Simulation summary

We ran DFT-HSE06 on Sc₂SnAs (R-3m) (remark: without LO-TO splitting) and found that its highest-frequency Γ mode without LO–TO splitting is 274 cm⁻¹.
When Hf3Mo2Pd (P4/mmm) (on the lattice of Nb3Mo2Pd) is calculated with WC, the DOS near EF (about ±0.2 eV) is 0.864 states/eV per atom.
When Ti₃Nb₃C₄N₂ (P4mm) is calculated with SG4, the DOS near EF (about ±0.4 eV) is 0.366 states/eV per atom.
When AgHg₂GaTe₄ (I-42m) (under biaxial strain of +2.4% in the (001) plane) is calculated with DFT-PBEsol, the lowest Γ-point phonon frequency excluding acoustic modes (imaginary reported as negative) is 25.47 cm⁻¹.
We ran HISS+SOC on Ba2ReH7 (Cm) (+1.6% biaxial strain in the (001) plane) and found that its calculated smallest direct gap is 2.916 eV.
When PdNiIn (P4/nmm) (at the lattice parameters of PdNiGe) is calculated with DFT-HSE06, the calculated Eg is 0.0 eV.
When LuCuOTe (P4/nmm) is calculated with LDA+U (remark: doubtful), the direction-averaged hole mass mh (harmonic mean) is 0.385 m₀.
When CsHgInF₆ (P312) is calculated with DFT (LDA), the calculated Eg is 2.8 eV.
When CaMnF₆ (R-3) (under biaxial strain of +0.5% in the (0001) plane) is calculated with SevenNet-l3i5 (machine-learned potential) (remark: without LO-TO splitting), the highest-frequency Γ mode without LO–TO splitting is 594 cm⁻¹.
We ran DFT-HSE06 on Ir6Ge2Si (P-6) and found that its DOS near EF (about ±0.2 eV) is 0.536 states/eV per atom.
We ran DFT-r2SCAN on ordered Hg₀.₅Zn₀.₅Te (P-4m2) (under biaxial strain of +1.5% in the (001) plane) and found that its κl,avg (300 K) is 1.878 W/(m·K), its lattice thermal conductivity perpendicular to the c axis at 300 K is 2.164 W/(m·K), its κL,c(300 K) is 1.306 W/(m·K) and its directionally averaged lattice thermal conductivity at 300 K without isotope scattering is 1.894 W/(m·K).
When K₂TaNbO₆ (R3m) is calculated with PET-OMAD-S (machine-learned potential) (remark: without LO-TO splitting), the highest-frequency Γ mode without LO–TO splitting is 884 cm⁻¹.
When AlBAs₂ (P-4m2) (under biaxial strain of -1.5% in the (001) plane) is calculated with DFT-r2SCAN (remark: without LO-TO splitting), the highest-frequency Γ mode without LO–TO splitting is 644 cm⁻¹.
When RbScTe₂ (P6₃/mmc) (under biaxial strain of +1.6% in the (0001) plane) is calculated with DFT-PBEsol, the calculated Eg is 0.9 eV.
In the lab, unstrained SnSe (orthorhombic layered Pmcn, Pnma) shows a smallest direct gap of 1.05 eV (300 K, polarised white-light reflection/transmission). We ran evGW@r2SCAN on orthorhombic stannous selenide (Pnma) (+1.6% uniaxial strain parallel to [100]) and found that its calculated smallest direct gap is 1.405 eV.
We ran MS-PBEl on SrMgCdSn2 (F222) and found that its DOS near EF (about ±0.4 eV) is 0.373 states/eV per atom.